Computed values

| Compound | Symmetry | Case | observed | Theory | Atomic volume [A^3/atom] |
|---|---|---|---|---|---|
| Ba2TiPbO6 | Amm2 | -1.5% biaxial strain in the (001) plane | - | DFT-PBE | 14.8 |
| rhombohedral TiBiFe2O6 | R3 | +1% isotropic strain within the (0001) plane | - | CHGNet 0.3.0 (machine-learned potential) | 12.2 |
| orthorhombic IrNiGe2 | Pmn21 | +2% isotropic strain within the (001) plane | - | DFT-PBEsol | 14.6 |
| orthorhombic Sc3BN4 | Amm2 | - | - | DFT-PBE | 11.3 |
| MoCoSi | Amm2 | - | - | PET-OMAD-S (machine-learned potential) | 12.0 |
| monoclinic ScIn3N4 | Cm | - | - | DFT-PBEsol | 15.2 |
| monoclinic Ca2Mg4SbBi3 | Cm | - | - | DFT (LDA) | 28.3 |
| TiSi2O6 | C2 | - | - | DFT-PBE | 15.4 |
| wurtzite copper iodide | - | under uniaxial strain of +1.6% in the [0001] direction | unstrained CuI (P63mc): volume = 28.51 Å³/atom (diffraction) | MACE-MPA-0+D3(BJ) (machine-learned potential) | 26.8 |
| orthorhombic InAlPSb | Pmm2 | -0.75% isotropic strain within the (010) plane | - | DFT-r2SCAN | 27.0 |
| cubic cesium tin tribromide | Pm-3m | - | - | DFT-PBE | 40.8 |
| orthorhombic Ru4RhCo3 | Pmm2 | +2% isotropic strain within the (001) plane | - | SevenNet-l3i5 (machine-learned potential) | 13.1 |